Computed values

Au<sub>2</sub>HgSiS<sub>3</sub>Se (Cm)
functional: GGA-PBEsol
volume: 22 Å³/atom

ZrMoCo4 (F-43m)
functional: MS-PBEl
volume: 13 Å³/atom

Zr<sub>3</sub>NbN<sub>4</sub> (Pmm2)
functional: AM05
volume: 11 Å³/atom

Sr<sub>2</sub>Ga<sub>3</sub>Al (Cm)
functional: r2SCAN+SOC
volume: 24 Å³/atom

NiSn (Cmcm)
functional: GGA-PBEsol
volume: 16 Å³/atom
lab value: NiSn (P63/mmc): volume = 18.18 Å³/atom (diffraction)

Ba<sub>2</sub>SnPbO<sub>6</sub> (C2/m)
functional: r2SCAN meta-GGA
volume: 15 Å³/atom

CoMn (Pm-3m)
functional: GGA-PBEsol
volume: 11 Å³/atom

dolomite-type SrMgC<sub>2</sub>O<sub>6</sub>, (0001) biaxial strain, ε = -2%
functional: GGA-PBEsol
volume: 11 Å³/atom